In the lab, unstrained TiFeCoSi (F-43m) shows a saturation moment per atom of 0.3108 μB (magnetometry). WC gives TiFeCoSi in F-43m (+1.5% biaxial strain in the (001) plane, other dimensions held) a magnetic moment per atom of 0.25 μB/atom.
PBEsol predicts that cobalt aluminide in P6/mmm, No. 191 has a magnetic moment per atom of 0.28 μB/atom.
HSE06 gives FeCd2Ag in P4/mmm, No. 123 (+1% biaxial strain parallel to (001)) a magnetic moment per atom of 0.78 μB/atom.
LDA gives HfMoS2Te2 in P-3m1, No. 164 a magnetic moment per atom of 0.00 μB/atom.
PBEsol+SOC predicts that VRh in Pm-3m (on the lattice of VCo) has a magnetic moment per atom of 0.65 μB/atom.
r2SCAN predicts that GdGa3O6 in C2/m has a magnetic moment per atom of 0.70 μB/atom.
LDA gives VHf2S2Se4 in C2, No. 5 a magnetic moment per atom of 0.12 μB/atom.
r2SCAN predicts that YCo2Ag in P4/mmm, No. 123 (in the ScCo2Ag lattice) has a magnetic moment per atom of 0.43 μB/atom.
PBEsol gives Rb4RuO4 in C2/m (+3.38% shear strain between [100] and [010]) a magnetic moment per atom of 0.22 μB/atom.
Experimentally, Ni3Al (Pm-3m) has a saturation moment per atom of 0.0575 μB (L12). OFR2 gives γ′-Ni3Al in Pm-3m a magnetic moment per atom of 0.19 μB/atom.
PBEsol+SOC predicts that Fe2Co3Ge in P-3m1, No. 164 (-3% strain applied along the [0001] axis) has a magnetic moment per atom of 1.66 μB/atom.
optB88-vdW+U gives ZrVO4 in Pc, No. 7 a magnetic moment per atom of 0.17 μB/atom.
PBEsol predicts that V3S3SeTe2 in Cm has a magnetic moment per atom of 0.25 μB/atom.
PBEsol gives Na2RuI6 in R-3, No. 148 a magnetic moment per atom of 0.22 μB/atom.
M06-SX predicts that Cu2MnSiSe4 in I-42m, No. 121 (+1.6% biaxial strain parallel to (001), zero out-of-plane strain) has a magnetic moment per atom of 0.62 μB/atom.
In the lab, unstrained LaFeO3 (orthorhombic perovskite, Pnma) shows a saturation moment per atom of 0.0088 μB (single crystal, in a saturating field, weak ferromagnetic moment of canted antiferromagnet, bulk). HSE06 gives rhombohedral lanthanum ferrite (-1% strain applied along the [0001] axis) a magnetic moment per atom of 1.00 μB/atom.
LDA gives NaMoCl6 in R-3, No. 148 (+2% strain applied along the [0001] axis) a magnetic moment per atom of 0.13 μB/atom.
optB88-vdW gives CoNi3Pd2 in P2/m, No. 10 a magnetic moment per atom of 0.72 μB/atom.
MS-PBEl predicts that Er2BiTe in R-3m, No. 166 (at 1.5 gigapascals) has a magnetic moment per atom of 1.31 μB/atom.
r2SCAN gives Hf3VP4 in P3m1, No. 156 (in the Hf3TiP4 lattice) a magnetic moment per atom of 0.20 μB/atom.
When unstrained Mn2CoSn (F-43m) is measured, the saturation moment per atom is 0.745 μB (polycrystal, 5 K, SQUID). MS-PBEl predicts that Mn2CoSn in F-43m, No. 216 (-2% biaxial strain parallel to (111)) (remark: doubtful: the run may have ended in a false, metastable or unconverged electronic or spin state) has a magnetic moment per atom of 2.17 μB/atom.
r2SCAN gives YOsH6 in R-3m a magnetic moment per atom of 0.12 μB/atom.
When unstrained PdNiF6 (LiSbF6 type, R-3) is measured, the saturation moment per atom is 0.177 μB (4.2 K, magnetization vs 1/H). r2SCAN+rVV10 predicts that PdNiF6 in R-3, No. 148 ([0001], [11-20] shear strain component = +2.25%) has a magnetic moment per atom of 0.25 μB/atom.
PBEsol+SOC predicts that CuNiGe3O8 in Cm, No. 8 (-2.25% biaxial strain parallel to (100)) has a magnetic moment per atom of 0.23 μB/atom.